Task: estimate the r2SCAN result for SnSi2Ge3 (space group Imm2) (remark: doubtful).
Answer: effective mass of electrons 0.14 m_0

Q: What does rSCAN give for SnZnSi2O6 (space group C2/c) ((100)-plane biaxial strain: +2.25%, cell clamped out of plane)?
A: The calculated lowest direct band-gap energy E_dir is 3.697 eV.

Q: What does r2SCAN give for CdSc2O4 (space group Fd-3m) (remark: doubtful: it includes the strain energy of another functional's geometry)?
A: The formation energy per atom is -3.1 eV atom⁻¹.

Q: What does PET-MAD-S 1.6 (machine-learned potential) give for In2GaAlAs4 (space group Pmm2) (-2.4% equibiaxial strain in (100))?
A: The total energy per atom referenced to zero strain is 11.50 meV per atom and the average in-plane normal stress (+ tensile, − compressive) is -3.089 GPa.

Q: What does MACE-MPA-0+D3(BJ) (machine-learned potential) give for CdBe4STe4 (space group Imm2)?
A: The formation energy per atom is -0.4 eV atom⁻¹.

Task: estimate the r2SCAN result for KMgAs (space group P4/nmm) (remark: without LO-TO splitting).
Answer: highest phonon wavenumber at q = 0 (without LO–TO splitting) 302 cm^-1

Task: estimate the PBEsol result for CdCu3S2Se2 (space group P3m1).
Answer: cell volume per atom 20 Å3/atom

Task: estimate the r2SCAN+D3(BJ) result for AgNS2 (space group Imm2).
Answer: cell volume per atom 18 Å3/atom

Q: What does PBE give for bcc Fe (space group Im-3m) (remark: doubtful)?
A: The bulk modulus is 193 GPa.
Experimentally, Fe (Im-3m) has a bulk modulus of 160 GPa (approximate value).

Task: estimate the r2SCAN result for AlN (space group Fm-3m).
Answer: cell volume per atom 8 Å3/atom
Measurements on AlN (P63mc) find a volume of 10.43 Å³/atom (diffraction).

Q: What does PET-MAD-S 1.6 (machine-learned potential) give for MgZn3O4 (space group P3m1) (-1% uniaxial strain along [0001])?
A: The cell volume per atom is 12 Å3/atom.

Task: estimate the PBEsol result for ordered Ta0.5Nb0.5Co3 (space group P4/mmm) (+1.6% equibiaxial strain in (001)).
Answer: lattice parameter a 5.163 Å, unit cell dimension c 3.540 Å, mass density 11.04 g/cc, average nearest-neighbor distance ⟨dNN⟩ 2.541 Å, shortest Nb–X distance (X in the first shell) 2.539 Å and longest center-to-vertex distance in the Nb coordination polyhedron 2.582 Å

Task: estimate the WC result for Y2GeSiO7 (space group Cm).
Answer: hole effective mass (harmonic mean over directions) 2.748 m_0

Task: estimate the PBE0@PBE result for InAlPAs (space group Pmm2) (+1.5% biaxial strain in the (001) plane).
Answer: calculated lowest direct band-gap energy E_dir 2.204 eV

Q: What does r2SCAN give for a sheet of MoW3Se6Te2 (-1% uniaxial strain in its plane, at right angles to a shortest lattice vector) (remark: doubtful)?
A: The E_vac − E_CBM is 3.4 eV.

Q: What does HSE06 give for ordered Mg0.75Cd0.25O (space group Pm-3m)?
A: The calculated lowest direct band-gap energy E_dir is 4.717 eV.